How well do first-principles methods describe LiCu2P2 (I4/mmm)?

Lattice constant c
- calculated, PBE: 9.534 Å
- calculated, r2SCAN: 9.475 Å
- calculated, PBEsol: 9.441 Å
- expt.: 9.55 Å (diffraction)

Lattice constant a
- calculated, PBE: 3.899 Å
- calculated, PBEsol: 3.841 Å
- calculated, r2SCAN: 3.854 Å
- expt.: 3.887 Å (diffraction)

Volume
- calculated, MACE-MPA-0 (machine-learned potential): 14.56 Å³/atom
- calculated, r²SCAN+rVV10: 14 Å³/atom
- calculated, rev-vdW-DF2: 14.33 Å³/atom
- calculated, r2SCAN: 14.11 Å³/atom
- calculated, PET-OMat-S (machine-learned potential): 14.37 Å³/atom
- calculated, PBE: 14.49 Å³/atom
- calculated, LDA: 13.58 Å³/atom
- calculated, SevenNet-l3i5 (machine-learned potential): 14.35 Å³/atom
- calculated, PBE+D3(BJ): 13.87 Å³/atom
- calculated, PBEsol: 13.93 Å³/atom
- expt.: 14.43 Å³/atom (diffraction)